Relaxed structures from a DFT study of vanadium (V, which isn't a vacancy) on C's site in Si2CN4 (Aea2)

They can include metastable forms and reference structures, such as a clean host or a free molecule. Learned potentials proposed many of the starting structures, and made any amorphous part.

A periodic cell (C11N48Si24V, charge -4, net moment 1 μB), relaxed in DD-RSH-CAM:
84
Lattice="10.9346 0 0 5.4673 -6.963 -7.2743 5.4673 6.963 -7.2743" pbc="T T T"
V 12.091 -0.053 -14.307
C 16.423 -0.024 -14.345
C 13.357 0.013 -12.53
N 19.331 -1.184 -11.908
N 13.814 -1.081 -11.934
C 19.155 -0.003 -11.922
N 13.533 1.181 -11.926
N 18.955 1.174 -11.879
Si 13.153 -4.15 -9.706
Si 10.41 -2.843 -9.702
Si 15.848 -2.788 -9.706
Si 11.433 2.827 -9.711
Si 16.937 2.814 -9.69
Si 14.195 4.104 -9.691
Si 7.663 -4.235 -9.642
Si 8.68 4.312 -9.627
N 10.787 -1.194 -9.524
C 10.958 -0.013 -9.533
C 16.365 0.013 -9.512
N 11.108 1.168 -9.477
N 16.688 1.157 -9.517
N 16.071 -1.134 -9.44
N 11.65 -3.776 -8.924
N 17.115 -3.614 -8.942
N 8.919 -3.188 -8.943
N 14.362 -3.219 -8.92
N 7.483 3.205 -8.933
N 12.927 3.218 -8.923
N 15.654 3.642 -8.925
N 10.21 3.747 -8.932
Si 11.483 -4.169 -7.257
Si 5.995 -4.036 -7.262
Si 8.768 -2.803 -7.282
Si 14.186 -2.809 -7.262
Si 7.664 2.809 -7.276
Si 13.104 2.829 -7.261
Si 10.36 4.133 -7.276
Si 15.928 4.051 -7.242
N 13.677 -1.193 -7.108
N 8.622 -1.13 -7.094
C 8.378 0.031 -7.134
C 13.559 -0.009 -7.112
N 8.172 1.198 -7.139
N 13.422 1.173 -7.076
N 10.792 5.763 -7.052
N 11.174 -5.813 -7.049
N 5.657 -5.588 -6.983
N 5.618 5.505 -7.002
N 12.983 -3.782 -6.491
N 7.489 -3.558 -6.494
N 10.258 -3.231 -6.501
N 15.69 -3.021 -6.503
N 6.128 2.907 -6.508
N 11.603 3.202 -6.497
N 14.359 3.704 -6.498
N 8.873 3.759 -6.513
Si 7.659 -4.213 -4.887
Si 8.666 4.308 -4.861
Si 13.156 -4.13 -4.809
Si 4.912 -2.789 -4.816
Si 10.383 -2.832 -4.832
Si 6.019 2.772 -4.815
Si 11.438 2.85 -4.815
Si 14.195 4.112 -4.84
N 10.749 -1.175 -4.651
N 5.29 -1.16 -4.561
C 10.92 0.007 -4.646
N 11.073 1.19 -4.629
C 5.482 0.006 -4.484
N 5.71 1.17 -4.372
N 11.631 -3.758 -4.085
N 6.146 -3.737 -4.085
N 3.407 -3.154 -4.051
N 8.879 -3.182 -4.089
N 7.509 3.217 -4.081
N 12.951 3.201 -4.069
N 4.77 3.733 -4.09
N 10.201 3.804 -4.097
N 8.418 -1.193 -2.179
C 8.234 -0.016 -2.211
N 2.554 1.16 -2.159
N 8.034 1.161 -2.224
N 2.968 -1.085 -2.073
C 2.386 -0.006 -1.565

A periodic cell (C11N48Si24V, charge -5), relaxed in DD-RSH-CAM with forces of up to 0.13 eV/Å left:
84
Lattice="10.9346 0 0 5.4673 -6.963 -7.2743 5.4673 6.963 -7.2743" pbc="T T T"
V 12.113 -0.079 -14.371
C 16.434 -0.047 -14.329
C 13.252 -0.013 -12.553
N 13.732 -1.107 -12.04
N 13.417 1.14 -11.968
N 19.265 -1.193 -11.858
C 19.103 -0.008 -11.894
N 18.929 1.176 -11.877
Si 13.278 -4.281 -9.776
Si 14.216 4.246 -9.754
Si 10.454 -2.89 -9.69
Si 15.83 -2.777 -9.714
Si 11.463 2.835 -9.694
Si 16.91 2.844 -9.701
Si 7.652 -4.242 -9.649
N 16.676 1.172 -9.557
Si 8.682 4.273 -9.618
N 10.821 -1.219 -9.5
C 11.002 -0.035 -9.51
C 16.358 0.027 -9.509
N 11.166 1.149 -9.47
N 16.069 -1.12 -9.399
N 11.692 -3.869 -8.953
N 17.107 -3.62 -8.942
N 8.936 -3.225 -8.947
N 14.351 -3.19 -8.922
N 7.47 3.198 -8.931
N 12.93 3.311 -8.917
N 10.203 3.72 -8.92
N 15.642 3.659 -8.912
Si 11.481 -4.175 -7.266
Si 5.994 -4.059 -7.279
Si 8.772 -2.827 -7.284
Si 14.178 -2.812 -7.271
Si 7.644 2.801 -7.273
Si 13.092 2.852 -7.264
Si 10.38 4.088 -7.25
Si 15.889 4.079 -7.255
N 8.519 -1.157 -7.152
N 5.697 -5.66 -7.055
N 13.744 -1.176 -7.057
C 8.297 0.007 -7.141
C 13.611 0.009 -7.11
N 8.077 1.174 -7.115
N 13.488 1.193 -7.14
N 11.159 -5.83 -7.013
N 5.628 5.561 -7.031
N 10.794 5.737 -7.042
N 12.979 -3.781 -6.491
N 7.485 -3.61 -6.505
N 10.268 -3.195 -6.507
N 15.681 -3.096 -6.495
N 6.108 2.982 -6.512
N 11.578 3.117 -6.466
N 8.867 3.739 -6.524
N 14.335 3.752 -6.481
Si 7.648 -4.222 -4.878
Si 8.652 4.284 -4.872
Si 13.119 -4.112 -4.806
Si 4.904 -2.806 -4.812
Si 10.343 -2.711 -4.799
Si 5.998 2.797 -4.818
Si 14.133 4.09 -4.808
Si 11.316 2.683 -4.745
N 5.274 -1.169 -4.593
N 10.56 -1.108 -4.514
C 5.472 0 -4.532
N 5.682 1.169 -4.455
N 10.795 1.183 -4.37
N 6.13 -3.757 -4.083
N 11.617 -3.707 -4.083
N 8.872 -3.299 -4.1
N 12.908 3.13 -4.067
N 7.463 3.269 -4.1
N 4.734 3.731 -4.085
N 10.193 3.895 -4.115
N 3.4 -3.164 -4.042
C 10.231 0.054 -4.027
C 9.001 0.06 -2.913
N 8.486 1.212 -2.607
N 8.603 -1.079 -2.421
N 2.968 -1.11 -2.057
N 2.557 1.155 -2.091
C 2.363 -0.039 -1.606

A periodic cell (C11N48Si24V, charge -1, net moment 2 μB), relaxed in DD-RSH-CAM with forces of up to 0.14 eV/Å left:
84
Lattice="10.9346 0 0 5.4673 -6.963 -7.2743 5.4673 6.963 -7.2743" pbc="T T T"
C 16.422 -0.046 -14.34
V 11.577 0.033 -13.417
C 13.411 -0.159 -12.212
N 13.02 1.04 -12.111
N 19.309 -1.251 -11.867
C 19.119 -0.075 -11.887
N 14.072 -1.12 -11.816
N 18.922 1.103 -11.848
Si 13.179 -4.178 -9.688
Si 7.681 -4.146 -9.67
Si 10.44 -2.87 -9.698
Si 15.881 -2.817 -9.688
Si 11.439 2.806 -9.688
Si 16.92 2.809 -9.655
Si 8.709 4.13 -9.673
Si 14.191 4.083 -9.671
N 10.805 -1.216 -9.545
N 16.157 -1.166 -9.482
C 10.943 -0.031 -9.537
C 16.371 0.003 -9.48
N 11.081 1.155 -9.509
N 16.585 1.173 -9.431
N 11.672 -3.799 -8.919
N 17.154 -3.657 -8.929
N 8.946 -3.231 -8.922
N 14.393 -3.237 -8.915
N 7.49 3.192 -8.908
N 12.94 3.162 -8.915
N 10.213 3.736 -8.913
N 15.69 3.737 -8.894
Si 11.49 -4.193 -7.255
Si 5.993 -4.053 -7.26
Si 14.189 -2.851 -7.251
Si 8.778 -2.828 -7.258
Si 13.102 2.756 -7.254
Si 7.685 2.775 -7.25
Si 10.395 4.108 -7.246
Si 15.888 4.054 -7.182
N 5.578 -5.614 -7.056
N 13.681 -1.253 -7.057
N 8.522 -1.175 -7.081
C 13.551 -0.071 -7.088
C 8.356 0.002 -7.104
N 13.396 1.108 -7.081
N 8.218 1.182 -7.093
N 11.103 -5.826 -7.049
N 10.806 5.736 -7.045
N 5.387 5.537 -6.635
N 12.995 -3.849 -6.489
N 7.513 -3.666 -6.487
N 10.266 -3.25 -6.49
N 15.71 -3.055 -6.498
N 6.155 2.951 -6.513
N 11.603 3.14 -6.488
N 14.346 3.631 -6.486
N 8.879 3.777 -6.495
Si 7.602 -4.194 -4.862
Si 13.138 -4.214 -4.814
Si 10.389 -2.893 -4.815
Si 4.899 -2.797 -4.818
Si 6.041 2.755 -4.821
Si 11.466 2.758 -4.815
Si 14.215 4.072 -4.843
Si 8.757 4.169 -4.825
N 10.66 -1.233 -4.581
C 10.899 -0.064 -4.606
N 11.134 1.106 -4.598
N 5.142 -1.158 -4.504
C 5.48 -0.018 -4.501
N 5.816 1.123 -4.438
N 11.637 -3.802 -4.059
N 6.144 -3.721 -4.063
N 8.901 -3.36 -4.054
N 3.415 -3.25 -4.06
N 12.978 3.141 -4.074
N 7.521 3.231 -4.066
N 4.777 3.669 -4.072
N 10.247 3.718 -4.07
N 8.343 -1.232 -2.268
C 8.214 -0.045 -2.258
N 2.903 -1.189 -2.195
C 2.715 -0.01 -2.196
N 8.062 1.139 -2.235
N 2.54 1.168 -2.159

A periodic cell (C11N48Si24V, net moment 1 μB), relaxed in DD-RSH-CAM:
84
Lattice="10.9346 0 0 5.4673 -6.963 -7.2743 5.4673 6.963 -7.2743" pbc="T T T"
C 16.411 -0.017 -14.349
V 11.263 0.173 -13.31
N 13 1.011 -12.21
C 13.574 -0.062 -12.019
N 19.332 -1.191 -11.859
N 13.996 -1.148 -11.872
C 19.114 -0.019 -11.892
N 18.926 1.16 -11.875
Si 13.16 -4.161 -9.697
Si 7.663 -4.124 -9.69
Si 10.425 -2.849 -9.713
Si 15.862 -2.787 -9.714
Si 11.432 2.828 -9.704
Si 16.91 2.848 -9.68
Si 14.181 4.113 -9.697
Si 8.701 4.165 -9.69
N 16.117 -1.127 -9.563
N 10.79 -1.196 -9.539
C 10.939 -0.013 -9.541
C 16.345 0.04 -9.53
N 11.098 1.17 -9.547
N 16.556 1.21 -9.469
N 11.652 -3.782 -8.939
N 17.132 -3.622 -8.948
N 8.928 -3.211 -8.949
N 14.373 -3.199 -8.94
N 7.483 3.216 -8.934
N 12.936 3.191 -8.94
N 10.207 3.758 -8.936
N 15.685 3.789 -8.92
Si 11.478 -4.166 -7.273
Si 5.949 -3.969 -7.283
Si 8.76 -2.803 -7.292
Si 14.158 -2.781 -7.28
Si 7.666 2.798 -7.278
Si 13.119 2.818 -7.271
Si 10.393 4.136 -7.27
Si 15.893 4.129 -7.218
N 8.472 -1.158 -7.107
N 13.625 -1.188 -7.126
C 8.305 0.019 -7.119
C 13.554 0 -7.111
N 8.161 1.199 -7.095
N 13.465 1.185 -7.061
N 10.765 5.768 -7.05
N 11.116 -5.802 -7.048
N 5.437 -5.518 -7.017
N 5.443 5.625 -6.683
N 12.98 -3.79 -6.51
N 7.487 -3.661 -6.525
N 10.24 -3.229 -6.516
N 15.69 -2.958 -6.522
N 6.145 3.03 -6.534
N 11.607 3.175 -6.513
N 14.346 3.741 -6.514
N 8.875 3.789 -6.517
Si 7.588 -4.148 -4.899
Si 14.203 4.126 -4.854
Si 13.125 -4.158 -4.839
Si 10.372 -2.866 -4.844
Si 4.89 -2.752 -4.829
Si 6.012 2.79 -4.848
Si 11.474 2.771 -4.846
Si 8.761 4.105 -4.849
N 10.601 -1.204 -4.606
C 10.877 -0.042 -4.638
N 11.145 1.121 -4.637
C 5.474 0.009 -4.505
N 5.753 1.163 -4.504
N 5.202 -1.149 -4.441
N 11.624 -3.762 -4.082
N 6.12 -3.745 -4.103
N 8.887 -3.368 -4.078
N 3.403 -3.2 -4.081
N 7.503 3.242 -4.085
N 12.973 3.177 -4.095
N 4.77 3.724 -4.097
N 10.244 3.725 -4.094
N 8.327 -1.208 -2.321
C 8.198 -0.022 -2.295
N 8.05 1.162 -2.254
N 2.895 -1.158 -2.196
C 2.684 0.016 -2.199
N 2.48 1.19 -2.16

A periodic cell (C11N48Si24V, atomic moments summing to 0.8 μB), relaxed in r2SCAN with forces of up to 0.15 eV/Å left:
84
Lattice="10.9346 0 0 5.4673 -6.963 -7.2743 5.4673 6.963 -7.2743" pbc="T T T"
C 16.426 -0.027 -14.321
V 11.244 0.219 -13.241
N 12.978 1.009 -12.182
C 13.582 -0.062 -11.999
N 19.279 -1.217 -11.793
N 14.053 -1.143 -11.828
C 19.107 -0.023 -11.848
N 18.943 1.173 -11.823
Si 13.164 -4.155 -9.72
Si 7.666 -4.127 -9.705
Si 10.429 -2.854 -9.727
Si 15.866 -2.785 -9.733
Si 11.437 2.825 -9.719
Si 16.907 2.863 -9.694
Si 14.178 4.109 -9.722
Si 8.709 4.162 -9.707
N 10.846 -1.222 -9.508
N 16.148 -1.133 -9.548
C 10.947 -0.02 -9.525
C 16.326 0.056 -9.514
N 11.061 1.183 -9.525
N 16.479 1.25 -9.433
N 11.643 -3.82 -8.965
N 17.123 -3.648 -8.972
N 8.917 -3.183 -8.976
N 14.364 -3.174 -8.964
N 7.499 3.187 -8.961
N 12.957 3.152 -8.963
N 10.225 3.78 -8.959
N 15.703 3.857 -8.948
Si 11.478 -4.171 -7.288
Si 5.931 -3.998 -7.305
Si 8.748 -2.81 -7.308
Si 14.158 -2.78 -7.294
Si 7.67 2.805 -7.294
Si 13.133 2.815 -7.283
Si 10.404 4.128 -7.284
Si 15.895 4.167 -7.237
N 8.405 -1.178 -7.066
N 13.572 -1.205 -7.098
C 8.294 0.02 -7.084
C 13.571 0.001 -7.078
N 11.074 -5.79 -7.01
N 5.335 -5.535 -7.048
N 8.204 1.222 -7.046
N 13.552 1.204 -7.005
N 10.837 5.737 -7.013
N 7.489 -3.719 -6.56
N 6.131 3.03 -6.568
N 5.469 5.65 -6.641
N 12.997 -3.825 -6.536
N 10.25 -3.204 -6.545
N 15.707 -2.929 -6.549
N 11.6 3.126 -6.54
N 8.865 3.828 -6.546
N 14.334 3.801 -6.545
Si 7.582 -4.163 -4.916
Si 13.13 -4.16 -4.853
Si 10.365 -2.878 -4.863
Si 6.018 2.807 -4.872
Si 11.483 2.754 -4.861
Si 8.778 4.12 -4.868
Si 14.201 4.13 -4.865
Si 4.895 -2.744 -4.847
N 10.557 -1.223 -4.567
C 10.857 -0.054 -4.61
N 11.141 1.118 -4.6
C 5.493 0.015 -4.489
N 5.766 1.185 -4.491
N 5.23 -1.158 -4.403
N 6.11 -3.762 -4.126
N 11.62 -3.775 -4.106
N 8.883 -3.391 -4.1
N 3.396 -3.173 -4.109
N 12.995 3.135 -4.122
N 7.514 3.252 -4.112
N 4.78 3.745 -4.121
N 10.265 3.732 -4.118
N 8.244 -1.231 -2.353
C 8.183 -0.025 -2.317
N 8.097 1.178 -2.259
N 2.871 -1.178 -2.163
C 2.686 0.014 -2.165
N 2.506 1.205 -2.105

A periodic cell (C11N48Si24V, charge -2, atomic moments summing to 0.8 μB), relaxed in r2SCAN with forces of up to 0.22 eV/Å left:
84
Lattice="10.9346 0 0 5.4673 -6.963 -7.2743 5.4673 6.963 -7.2743" pbc="T T T"
C 16.439 -0.022 -14.345
V 11.536 0.089 -13.284
C 13.314 -0.179 -12.373
N 12.984 1.072 -12.007
C 19.104 -0.077 -11.851
N 19.25 -1.273 -11.801
N 14.168 -0.982 -11.804
N 18.928 1.119 -11.814
Si 7.698 -4.118 -9.695
Si 13.193 -4.109 -9.733
Si 10.448 -2.835 -9.727
Si 15.905 -2.762 -9.709
Si 11.452 2.849 -9.715
Si 16.905 2.866 -9.662
Si 8.714 4.15 -9.701
Si 14.193 4.129 -9.698
N 10.844 -1.187 -9.599
C 10.947 0.015 -9.556
N 11.037 1.217 -9.46
N 16.239 -1.135 -9.384
C 16.342 0.062 -9.436
N 16.45 1.263 -9.397
N 17.166 -3.645 -8.966
N 8.946 -3.166 -8.951
N 11.68 -3.767 -8.947
N 14.404 -3.179 -8.945
N 7.507 3.183 -8.942
N 12.963 3.173 -8.938
N 10.228 3.798 -8.946
N 15.715 3.871 -8.914
Si 11.499 -4.165 -7.283
Si 6.03 -4.088 -7.293
Si 14.213 -2.857 -7.268
Si 8.782 -2.798 -7.272
Si 7.693 2.837 -7.262
Si 13.093 2.762 -7.276
Si 10.398 4.138 -7.268
N 5.624 -5.667 -7.171
Si 15.871 4.141 -7.18
N 11.059 -5.782 -7.064
N 8.522 -1.141 -7.065
C 13.547 -0.079 -7.071
C 8.364 0.052 -7.076
N 13.409 1.116 -7.07
N 13.655 -1.277 -7.011
N 8.241 1.25 -7.035
N 10.902 5.739 -7.041
N 6.144 3.002 -6.556
N 13.022 -3.879 -6.519
N 7.538 -3.664 -6.507
N 10.296 -3.188 -6.521
N 15.743 -3.057 -6.531
N 11.58 3.121 -6.519
N 14.326 3.657 -6.519
N 8.872 3.866 -6.53
N 5.275 5.576 -6.47
Si 7.605 -4.227 -4.865
Si 6.071 2.812 -4.854
Si 14.219 4.08 -4.868
Si 8.777 4.33 -4.851
Si 13.143 -4.207 -4.83
Si 10.391 -2.874 -4.831
Si 4.909 -2.765 -4.849
Si 11.454 2.795 -4.828
C 10.889 -0.034 -4.583
N 11.07 1.159 -4.564
N 10.701 -1.227 -4.549
N 5.08 -1.107 -4.532
C 5.492 0.027 -4.538
N 5.901 1.16 -4.476
N 11.637 -3.797 -4.081
N 6.156 -3.65 -4.075
N 8.904 -3.317 -4.077
N 3.414 -3.22 -4.095
N 12.994 3.116 -4.112
N 7.544 3.317 -4.107
N 4.775 3.666 -4.09
N 10.273 3.805 -4.1
N 8.267 -1.2 -2.299
C 8.193 0.006 -2.289
N 8.086 1.208 -2.259
N 2.847 -1.186 -2.202
C 2.726 0.016 -2.191
N 2.623 1.216 -2.143
